Computed values

Formula & Space group & System & Theory & Remark & Result & expt. \\
\hline
Ta2VC3 & C2/c & - & SCAN & doubtful: it includes the strain energy of another functional's geometry & ΔE relative to the Immm configuration -1.856 meV per atom & - \\
Zn$_{2}$SSe & P6$_{3}$mc & - & PBE & - & atomic volume 21.9 Å³ per atom & - \\
Ga$_{2}$NAs & R3m & - & r2SCAN & - & density of states within about 0.2 eV of the Fermi energy 0.110 states/eV per atom; ΔE relative to Pmn21 152.5 meV per atom & - \\
AgHgSbS$_{3}$ & Cc & lattice fixed to that of AgHgAsS$_{3}$ & r2SCAN & - & avg. NN distance r$_{NN}$ 2.445 Å; average distance from the Sb site to its 3 nearest neighbors 2.473 Å & - \\
Cd & Fm-3m & - & vdW-DF-cx & - & density of states within about 0.2 eV of the Fermi energy 0.353 states/eV per atom & - \\
MgZnO$_{2}$ & P4/mmm & +1.5% (001) biaxial strain & PBEsol & - & total energy per atom referenced to zero strain 3.486 meV per atom; average in-plane stress (tensile positive) 3.978 GPa & - \\
Co$_{8}$Si$_{3}$Ge & Pm & - & PBE & - & density of states within about 0.4 eV of the Fermi energy 0.984 states/eV per atom; DOS spin polarization near E$_{F}$ -13.30 %; largest atomic spin magnetic moment 0.560 μ_B & - \\
Mo & - & +1.5% (001) biaxial strain & EAM (force field) & - & total energy per atom referenced to zero strain 10.79 meV per atom; average in-plane stress (tensile positive) 7.245 GPa & - \\
LaSO & Cmce & +1.5% uniaxial deformation along [100] & r2SCAN & - & wavenumber of the lowest-lying optical phonon at the Brillouin zone centre (negative if imaginary) 100.5 cm^-1 & - \\
Pb$_{4}$SSe$_{3}$ & Pmm2 & - & rev-vdW-DF2 & - & atomic volume 28.7 Å³ per atom & - \\
CoFe & C2/m & - & PBE & - & atomic volume 11.4 Å³ per atom & CoFe (Pm-3m): volume = 11.66 Å³/atom (diffraction) \\
MgTlH$_{3}$ & Pm-3m & - & PET-OMAD-S (machine-learned potential) & - & enthalpy of formation 0.05 eV atom⁻¹ & - \\
BaSrZr$_{2}$O$_{6}$ & Cmcm & -0.8% (001) biaxial strain & PBE & - & total energy per atom referenced to zero strain 1.805 meV per atom; average in-plane stress (tensile positive) -2.357 GPa & - \\
Pd$_{3}$Cu$_{3}$Sn$_{2}$ & R-3m & - & revTPSS & - & calculated E$_{g}$ 0.00 eV & - \\
SrSi$_{2}$ & P-3m1 & - & PBE & - & enthalpy of formation -0.36 eV atom⁻¹ & SrSi2 (I41/amd): formation enthalpy = -120.9 kJ/mol (298 K, Knudsen effusion mass spectrometry and weight loss) \\
Cu$_{2}$NiO$_{4}$ & Imma & (001) in-plane biaxial strain of -1.5%, no out-of-plane cell relaxation & PBE & - & density of states within about 0.4 eV of the Fermi energy 0.665 states/eV per atom; total energy per atom referenced to zero strain 5.423 meV per atom; average in-plane stress (tensile positive) -5.470 GPa & - \\
Y$_{3}$GeN$_{3}$O$_{2}$ & Fmm2 & +1.5% (001) biaxial strain & r2SCAN & - & a 9.260 Å; b-axis lattice constant 11.25 Å; lattice constant c 8.884 Å; volumetric mass density 5.933 g cm⁻³; avg. NN distance r$_{NN}$ 2.057 Å; shortest Y–neighbor distance in the first coordination shell 2.224 Å & - \\
PtS & P42/mmc & - & HSEsol & - & calculated E$_{g}$ 1.57 eV & band gap = 0.64 eV (tetragonal, B17, polycrystal, thermal gap, p-type) \\
WV3O8 & Cmmm & - & PBE & - & total magnetic moment per atom 0.41 Bohr magnetons per atom & - \\
RuFeS$_{4}$ & P2/m & +0.5% (010) biaxial strain & HSE06 & - & calculated E$_{g}$ 1.85 eV & - \\
NaGe$_{5}$ & P-42$_{1}$m & +2% uniaxial deformation along [110] & MACE-MPA-0 (machine-learned potential) & - & atomic volume 22.1 Å³ per atom & - \\
Mo$_{4}$SSe$_{7}$ & P3m1 & - & HSE06@PBE & - & calculated direct band gap 1.518 eV & - \\
CrTe2 & Pa-3 & no spin & PBEsol & doubtful & density of states within about 0.4 eV of the Fermi energy 1.747 states/eV per atom & - \\
RbMnBO$_{3}$ & P2$_{1}$3 & - & r2SCAN & - & largest atomic spin magnetic moment 4.540 μ_B & - \\